Computed values

crystal	space group	case	functional	mean atomic volume [Å^3/atom]	expt.
Ca3CuAl3Si2	P-62m	-	OFR2	19.6	-
BaH₃Sc₃Sn₃Sr₂	R32, no. 155	-	GGA-PBEsol	23.2	-
HfMoS3Te	P3m1	-0.8% biaxial strain in the (0001) plane	optPBE-vdW	22.3	-
hexagonal diamond Si	P6₃/mmc, no. 194	-0.75% biaxial strain in the (0001) plane	PET-OMat-S (machine-learned potential)	20.2	unstrained Si (Fd-3m): volume 20.02 Å³/atom (298 K, diffraction)